First-principles data

## CuBiS2 (space group R-3m, #166)
GGA-PBEsol results
volume: 19.1 Å³/atom
lab value: CuBiS2 (Pnma): volume = 21.85 Å³/atom (diffraction)

## PdPt5 (space group C2/m, #12)
GGA-PBEsol results
density of states within about 0.2 eV of the Fermi level: 1.768 states/eV per atom

## PbSnGePAs (space group P1), on the lattice of CdSnGePAs
r2SCAN+rVV10 results
calculated band gap: 0.00 eV

## PtVMoS6 (space group Cm, #8), under 4 GPa
HSE06 results
density of states within about 0.2 eV of the Fermi level: 0.193 states/eV per atom

## HfPt2Se5Te (space group P3m1), +1.5% biaxial strain in the (0001) plane, other dimensions held
rev-vdW-DF2 results
density of states within about 0.2 eV of the Fermi level: 0.142 states/eV per atom

## rhombohedral KNbO3 (space group R3m), -4.5% biaxial strain in the (11-20) plane, other dimensions held
r²SCAN results
remark: doubtful
hole mass (harmonic mean over directions): 1.438 m_e

## Ga8P7Sb (space group I-42m), -1.6% biaxial strain in the (001) plane
TPSS results
electron effective mass: 0.35 m_e

## SrZnSn2 (space group Cmcm)
PET-MAD-S 1.6 (machine-learned potential) results
lowest optical phonon at the zone centre (negative if imaginary): -32.69 cm⁻¹